Simulation summary

Calculations on VNb₂N₃ (P-6m2, No. 187) (under 4 GPa pressure) with LAK yield a density of electronic states g(E) within roughly 0.2 eV on either side of the Fermi level of 0.093 states/eV per atom. Calculations on CsCl-type MnNi with GGA-PBEsol yield a density of electronic states g(E) within roughly 0.2 eV on either side of the Fermi level of 0.777 states/eV per atom, a spin polarisation in the vicinity of the Fermi level of -64.32 %, an arithmetic mean of the Voigt and Reuss shear moduli of 44.70 GPa, a polycrystalline Young's modulus (Hill) of 123.7 GPa, a maximum local spin moment of 3.338 μB and a Voigt-Reuss-Hill Poisson ratio ν_VRH of 0.383. With GGA-PBEsol, we obtain for ZrRu₂N₃ (I4/mmm, No. 139) a density of electronic states g(E) within roughly 0.2 eV on either side of the Fermi level of 0.605 states/eV per atom, a spin polarisation in the vicinity of the Fermi level of 1.34 % and a maximum local spin moment of 0.506 μB. With r²SCAN, we obtain for niobium monophosphide (NbP) (P-6m2, No. 187) a density of electronic states g(E) within roughly 0.2 eV on either side of the Fermi level of 0.190 states/eV per atom and an average electron speed at the Fermi level of 3.587 10⁵ m/s. With GGA-PBEsol, we obtain for TiNbN₂ (P4/mmm, No. 123) ((100) in-plane biaxial strain of +2%) a density of electronic states g(E) within roughly 0.2 eV on either side of the Fermi level of 0.458 states/eV per atom, an average electron speed at the Fermi level of 7.793 10⁵ m/s, an elastic strain energy of 13.74 meV/atom and an average of the two in-plane principal stresses (tension taken as positive) of 11.59 GPa. Calculations on AgCo3 (Pm-3m) with r²SCAN yield a density of electronic states g(E) within roughly 0.2 eV on either side of the Fermi level of 0.684 states/eV per atom, an average electron speed at the Fermi level of 3.695 10⁵ m/s, a spin polarisation in the vicinity of the Fermi level of -65.71 % and a maximum local spin moment of 2.005 μB. With DFT-LDA, we obtain for PtCuCoTi (P4mm, No. 99) (remark: doubtful) a density of electronic states g(E) within roughly 0.2 eV on either side of the Fermi level of 0.526 states/eV per atom and an average electron speed at the Fermi level of 2.212 10⁵ m/s. Calculations on Cd₃Ni₃Se₄ (Pm, No. 6) with GGA-PBEsol yield a density of electronic states g(E) within roughly 0.2 eV on either side of the Fermi level of 0.487 states/eV per atom. Calculations on W₃VTa₂ (Cmmm, No. 65) with DFT-LDA yield a density of electronic states g(E) within roughly 0.2 eV on either side of the Fermi level of 0.733 states/eV per atom. Calculations on Ni₂Cu₃Co₃ (Pmm2, No. 25) (in the unit cell of Co₃Pd₃Ni₂) with GGA-PBEsol yield a density of electronic states g(E) within roughly 0.2 eV on either side of the Fermi level of 1.335 states/eV per atom, a spin polarisation in the vicinity of the Fermi level of -71.90 % and a maximum local spin moment of 1.729 μB. Calculations on PdPtFe₂ (Pmmm, No. 47) with BLYP yield a density of electronic states g(E) within roughly 0.2 eV on either side of the Fermi level of 0.629 states/eV per atom, an average electron speed at the Fermi level of 4.481 10⁵ m/s, a spin polarisation in the vicinity of the Fermi level of -50.59 % and a maximum local spin moment of 2.864 μB. Calculations on L10 FeNi (P4/mmm, No. 123) with r²SCAN yield a density of electronic states g(E) within roughly 0.2 eV on either side of the Fermi level of 0.594 states/eV per atom, an average electron speed at the Fermi level of 5.227 10⁵ m/s, a spin polarisation in the vicinity of the Fermi level of -55.56 % and a maximum local spin moment of 2.896 μB. As measured, FeNi (alloy, Fm-3m) has an ordered moment of 2.6 μB (for Fe, neutron diffuse scattering).